According to r2SCAN+D3(BJ)-ATM, rock-salt LaS has a mean atomic volume of 25 Å3/atom. As measured, it has a volume of 25.08 Å³/atom (diffraction).
According to HSE, a neutral Mo vacancy in MoCuAl4 in I4/mmm (24-atom cell, from the pure elements) (remark: doubtful: it includes the strain energy of another functional's geometry) has a defect formation energy of 4.2 eV.
At the AM05 level, a (11-20)-oriented trigonal In2GaP2As surface in P-3m1, trigonal (9.5 Å film) shows a work function φ of 4.7 eV.
According to HSE, a (110)-oriented tetragonal Ni4CuAl3 surface in P4/mmm, tetragonal (4.1 Å film) (remark: doubtful) has a density of states N(E) averaged over approximately EF ± 0.2 eV of 0.357 states/eV per atom.
At the r²SCAN level, Os substituting for Ru in Ca2Ru2O7 in Fd-3m (1 in 8) (remark: doubtful: two programs disagree under PBEsol) shows a net magnetic moment of the simulation cell (spin only) of 0.467 μB and a largest local spin magnetic moment μ_spin of 1.564 μB.
At the GGA-PBEsol level, a (0001)-oriented hexagonal Cu3In surface in P6_3/mmc, hexagonal (4.3 Å film) shows a surface energy of 1.2 J m⁻².
At the r²SCAN level, a (100)-oriented tetragonal Ga2Sn2Bi surface in P4/mbm, tetragonal (12.8 Å film) shows a work function φ of 4.1 eV.
At the HISS level, a neutral Zn-on-Al antisite defect in hexagonal Zn4Al3 in P6_3/m, hexagonal (28-atom cell) shows a density of states N(E) averaged over approximately EF ± 0.4 eV of 0.298 states/eV per atom.
At the BLYP level, tetragonal MgAg12Sn3 in P4/mmm, tetragonal shows a density of states N(E) averaged over approximately EF ± 0.4 eV of 0.308 states/eV per atom.
According to TASK, a (110)-oriented tetragonal Mg3AgCu2 surface in P4/mmm, tetragonal (8.8 Å film) (remark: doubtful) has a density of states N(E) averaged over approximately EF ± 0.2 eV of 0.348 states/eV per atom.
At the r2SCAN+D3(BJ)-ATM level, orthorhombic Mo2C in Pnnm, orthorhombic shows an E_form of -0.2 eV atom⁻¹. Experiment gives Mo2C (phase not stated) a formation enthalpy of -10.9 kcal/mol (298 K).
According to HSE12s, trigonal FeCo5 in P-3m1, trigonal has a computed bandgap energy of 0.0 eV.
According to GGA-PBEsol, a (11-20)-oriented hexagonal IrCo surface in P-6m2, hexagonal (7.9 Å film) has a surface energy of 3.2 J m⁻².
At the GGA-PBEsol level, an As-on-Nb substitution in WC-type NbN (1 in 18) shows an energy of substitution of 4.8 eV.
At the HSE level, a (010)-oriented monoclinic ZrTiTe3 surface in P2_1/m, monoclinic (3.8 Å film) (remark: doubtful: it includes the strain energy of another functional's geometry) shows a surface energy of 0.4 J m⁻².
At the r2SCAN+D3(BJ)-ATM level, a N-on-O substitution (next to 1 Ga and 2 Ta) in orthorhombic GaTaO4 in Cmmm, orthorhombic (1 in 16) shows an energy of substitution of 4.9 eV.
At the LDA level, a neutral Si interstitial in Rb2SiAs2 in Ibam (30-atom cell, from the pure elements) (remark: doubtful: it includes the strain energy of another functional's geometry) shows a defect formation energy of 1.5 eV.
At the LDA level, a (111)-oriented cubic Ni6In2N surface in Fm-3m, cubic (17.3 Å film) shows a work function φ of 4.9 eV.
At the r²SCAN level, a neutral Cu vacancy in VCuGa2 in P4/mmm (32-atom cell) shows a density of states N(E) averaged over approximately EF ± 0.4 eV of 0.360 states/eV per atom.
According to LDA, a neutral Sb-on-As antisite defect (site 2 of 3) in trigonal ordered GaP0.25As0.375Sb0.375 in P3m1, trigonal (48-atom cell, from the pure elements) (remark: doubtful: it includes the strain energy of another functional's geometry) has a defect formation energy of 0.3 eV.
According to GGA-PBEsol, the (10-10) surface of Zr3PdAu2Zn3 in P-62m (19.3 Å film) has a density of states N(E) averaged over approximately EF ± 0.2 eV of 0.802 states/eV per atom.
At the HSE level, a (100)-oriented monoclinic AgGaTe2 surface in P2_1/c, monoclinic (7.6 Å film) shows a computed minimum vertical band gap of 2.425 eV. In the lab, bulk AgGaTe2 (I-42d) shows a band gap of 1.32 eV.
According to r²SCAN, a Lu-on-vanadium substitution in wakefieldite (YVO4) (1 in 6) has a unit-cell parameter a of 7.138 angstrom, a length of lattice vector c of 6.389 angstrom, a mean distance between the dopant and its 4 nearest neighbours of 2.061 angstrom and a ΔV/V (per-atom volumes) of 1.570 %.
According to HISS, tetragonal MgLaZnIn2 in I-4m2, tetragonal has a density of states N(E) averaged over approximately EF ± 0.2 eV of 0.223 states/eV per atom.